DFT results

[DFT (PBEsol)] Ta4Nb3W (P4/mmm) (remark: without LO-TO splitting): top zone-centre optical mode = 211 cm^-1
[HSE06+D3] orthorhombic carbon bisulfide (No. 64), at p = 3 GPa (remark: without LO-TO splitting): top zone-centre optical mode = 1600 cm^-1; vs expt.: CS2 (Cmce) at ambient pressure: highest zone-centre phonon = 1530 cm⁻¹ (ATR infrared)
[SevenNet-0 (machine-learned potential)] orthorhombic Li2Al (No. 63) (remark: without LO-TO splitting): top zone-centre optical mode = 366 cm^-1
[DFT (PBEsol)] tetragonal CaScTaPt2 (No. 119) (remark: without LO-TO splitting): top zone-centre optical mode = 277 cm^-1